| Formula | Space group | Case | Theory | Remark | Result | observed |
|---|---|---|---|---|---|---|
| HfZrCS | P-3m1 | Te incorporated on the S sublattice, site fraction 1/8 | DFT (r2SCAN) | - | substitutional energy 2.93 eV | - |
| SnCdHg2S4 | I-4 | - | optB86b-vdW | doubtful: it includes the strain energy of another functional's geometry | ΔH_mix relative to SnHg3S4 (I-42m) and SnCd3S4 (I-42m) 1.466 meV/atom | - |
| La2RhAu3Zn4 | P-4m2 | neutral Rh-on-Au antisite (5-fold site), 30-atom cell | HSE03 | - | N(E) within ~0.4 eV of E_F 0.500 states/eV per atom | - |
| Co4Pt4Ni | I4/mmm | - | EAM (force field) | - | wavenumber of the lowest-lying optical phonon at the Brillouin zone centre (negative if imaginary) 84.03 cm⁻¹ | - |
| ordered Mg0.25Zn0.5Cd0.25O | Pmmm | - | hybrid DFT (HSE06) | doubtful: it includes the strain energy of another functional's geometry | ΔH_mix relative to MgCd3O4 (Pmmm) and MgZn3O4 (Pmmm) 34.67 meV/atom | - |
| Mo2Ge3 | C2/m | - | DFT-PBEsol | without LO-TO splitting | ω_max(Γ) 281 cm⁻¹ | - |
| ScNiCu | Cmcm | - | DFT (r2SCAN) | - | a-axis lattice constant 3.936 Å; lattice parameter b 8.755 Å; lattice parameter c 5.056 Å; density 6.375 g/cc; average nearest-neighbour interatomic distance 2.503 Å; minimum distance between any two atoms 2.464 Å | - |
| MgLa14Bi | P4/mmm | neutral Bi-on-La antisite (site 4 of 5), 32-atom cell | DFT (r2SCAN) | - | N(E) within ~0.4 eV of E_F 1.327 states/eV per atom | - |
| Mg5Zn | R32 | neutral Mg vacancy (next to 10 Mg and 2 Zn), 48-site supercell | HSE03 | doubtful | N(E) within ~0.4 eV of E_F 0.302 states/eV per atom | - |
| Sr2AuGa4Ge3 | P-4m2 | Ag incorporated on the Au sublattice, site fraction 1/4 | PET-OMAD-S (machine-learned potential) | - | substitutional energy 0.62 eV | - |
| ordered In0.125Ga0.25Al0.625As | Cm | neutral Al vacancy (site 2 of 5), 32-site supercell | hybrid DFT (HSE06) | doubtful: the moment doesn't fit the electron count, so bands are partly filled on this k-mesh | computed largest gap near E_F 0.830 eV; computed E_LUMO − E_HOMO 0.000 eV; cell spin magnetic moment 1.5 μ_B; largest atomic spin magnetic moment 0.297 μ_B | - |
| MoCoSi | Pnma | - | DFT (r2SCAN) | - | density 8.184 g/cc; average nearest-neighbour interatomic distance 2.336 Å; a-axis lattice constant 6.019 Å; lattice parameter b 3.586 Å; lattice parameter c 6.881 Å; mean nearest-neighbour (NN) distance of molybdenum for a coordination number of 11 2.680 Å | - |
| Sc3NiAu2 | P-3m1 | - | SevenNet-0 (machine-learned potential) | - | atomic volume 18.6 Å³ per atom | - |
| TiCoGe | P63mc | (10-10) surface, 10.3 Å film | DFT-PBEsol | - | E_vac − E_F 4.80 eV | - |
| AuAgTe4 | P2/c | - | DFT (r2SCAN) | - | a-axis lattice constant 9.006 Å; lattice parameter b 4.605 Å; lattice parameter c 10.24 Å; β (conventional cell) 123.9 deg | b = 4.478 Å (X-ray structure refinement, on the paper's own axes) |
| V2MoRuCN | C2 | - | SevenNet-l3i5 (machine-learned potential) | - | ΔH_mix relative to Mo3RuCN (Imm2) and V3RuCN (Imm2) 24.16 meV/atom | - |
| Cu2InBi2Se2O4 | I4/mmm | W substituting for Bi, 1 in 8 | rVV10 | - | N(E) within ~0.4 eV of E_F 0.185 states/eV per atom | - |
| Ta5Ti3C8 | C2/m | neutral C vacancy (site 2 of 3), pure-element reservoirs, 32-atom supercell | hybrid DFT (HSE06) | doubtful: it includes the strain energy of another functional's geometry | formation energy 0.78 eV | - |
| Ca2MnO4 (dicalcium manganate) | Pbam | (010) face, 13.9-Å-thick slab | r2SCAN+rVV10 | - | electron affinity χ 2.84 eV | - |
| anti-bixbyite magnesium nitride | - | Ni incorporated on the Mg sublattice, site fraction 1/24 | HSEsol | - | computed largest gap near E_F 2.336 eV; computed E_LUMO − E_HOMO 2.336 eV; cell spin magnetic moment 2 μ_B; largest atomic spin magnetic moment 1.581 μ_B | undoped Mg3N2 (anti-bixbyite, Ia-3): band gap 2.8 eV |
| NiAu5 | - | (100)-cut slab, t_film ≈ 13 Å, surface ∥ parent {100}_tet | hybrid DFT (HSE06) | - | computed band-gap energy 0.00 eV | - |
| ZrCo4Ge6 | I-42m | - | r2SCAN+rVV10 | - | atomic volume 14.5 Å³ per atom | - |
| Pt2NiAg | - | (11-20)-cut slab, ~8 Å thick, outermost Ag replaced by Cu | DFT-PBEsol | - | computed band-gap energy 0.00 eV | - |
| ordered Ga0.2Al0.8P0.4As0.6 | R3m | - | DFT (LDA) | - | hole effective mass m_h* harmonically averaged over directions 0.216 m0 | - |